In experiments on WS2 (P63/mmc), the volume is 17.68 Å³/atom (diffraction). r²SCAN+rVV10 gives 2H-tungsten disulfide a volume of 18 Å^3/atom.
HSE06 gives beryllium gallium oxide (BeGa2O4) (No. 62) a volume of 9 Å^3/atom.
r²SCAN+rVV10 gives lead tin telluride (PbSn3Te4) (No. 221) a volume of 32 Å^3/atom.
r²SCAN+rVV10 predicts that ruthenium osmium germanide (RuOs3Ge4) (No. 146) has a volume of 14 Å^3/atom.